Computed values

compound  symmetry  functional  V/N [Å^3/atom]  measured
orthorhombic Ba3Y2NpO9  Immm  r2SCAN+U  16.5  -
tetragonal Rb2KHg2Cl7  I4/mmm  r2SCAN+rVV10  30.1  -
Na3TbAc2S6  C2/m  r2SCAN+rVV10  25.6  -
Ca3Ag2Al9  Immm  DFT-r2SCAN  20.0  -
monoclinic Ca3Hf2TiAs6  C2/m  DFT-r2SCAN  22.3  -
rhombohedral Fr4NaCl5  R-3m  r2SCAN+rVV10  38.6  -
hexagonal HfFe4B  P6/mmm  DFT-r2SCAN  12.1  -
triclinic C8H3ClO3  P-1  r2SCAN+rVV10  11.8  -
monoclinic Ba2Ag2Al3  C2/m  DFT-r2SCAN  28.9  -
monoclinic NaMn2Mo2O10H3  C2/m  r2SCAN+U  11.9  -
orthorhombic Sr5GeBi2  Pnma  r2SCAN+rVV10  36.6  -
orthorhombic LaFe2Al5  Immm  DFT-r2SCAN  17.6  -
monoclinic Na3UTe4  P2/c  r2SCAN+rVV10  31.6  -
trigonal Sr2LaIr  P3m1  DFT-r2SCAN  41.0  -
orthorhombic KCaAsO4  Cmcm  DFT-r2SCAN  15.0  -
tetragonal Y2Ni4IrGe3  P-4m2  DFT-r2SCAN  15.8  -
hexagonal ScZrNi4Ga2  P-6m2  DFT-r2SCAN  14.3  -
tetragonal Zr3Rh2  P4/mmm  DFT-r2SCAN  18.7  -
C14H10N6O4Zn  Cc  r2SCAN+rVV10  10.8  -
monoclinic LaMg3Zn  P21/m  DFT-r2SCAN  24.7  -
monoclinic Rb3NpBr6  P21/c  r2SCAN+U  41.0  -
orthorhombic FrPaB2O6  Pmn21  DFT-r2SCAN  17.5  -
triphylite (LiFePO4)  -  r2SCAN+U  10.6  volume = 10.40 Å³/atom (293 K, diffraction)
UFe3B2  P6/mmm  DFT-r2SCAN  10.9  volume = 11.04 Å³/atom (diffraction)